intermetallic TaOs2Al [Fm-3m] by MACE-MPA-0 (machine-learned potential) -> volume 14.9 Å³/atom
TaBSi2 [P3m1] by rSCAN -> volume 13.7 Å³/atom
silver palladium germanide Ag2PdGe [P3m1], at 5 GPa by vdW-DF2 -> volume 18.3 Å³/atom
ordered Sn0.25Ge0.5Si0.25 [Cm], under uniaxial strain of +3% in the [100] direction by PET-OMat-S (machine-learned potential) -> volume 26.3 Å³/atom
aluminum antimonide AlSb, under uniaxial strain of -2.4% in the [110] direction by PET-MAD-S 1.6 (machine-learned potential) -> volume 29.2 Å³/atom [lab value: unstrained AlSb (F-43m): volume 28.86 Å³/atom (diffraction)]
AlN [P63/mmc] by PET-OMat-S+D3(BJ) (machine-learned potential) -> volume 8.4 Å³/atom [lab value: AlN (P63mc): volume 10.43 Å³/atom (diffraction)]
hafnium titanium nitride Hf4Ti3N7 [C2/m], under uniaxial strain of +2% in the [010] direction by PET-OMAD-S (machine-learned potential) -> volume 10.7 Å³/atom
51R-SiC by MACE-MPA-0 (machine-learned potential) -> volume 10.6 Å³/atom [lab value: volume 10.34 Å³/atom (51-layer polytype, diffraction)]
α-Ti [P63/mmc] by r2SCAN+D3(BJ)-ATM -> volume 17.1 Å³/atom [lab value: volume 17.64 Å³/atom (diffraction)]
tin zirconium oxide SnZrO3 [Pm-3m], at 5 GPa by PET-MAD-S 1.6 (machine-learned potential) -> volume 13.9 Å³/atom
intermetallic RhPt2 [P-3m1], (0001) in-plane biaxial strain of +1.5% by CHGNet 0.3.0 (machine-learned potential) -> volume 15.4 Å³/atom
ordered Sn0.25Ge0.75Se [C2/m], (001) in-plane biaxial strain of -1% by PBEsol -> volume 22.3 Å³/atom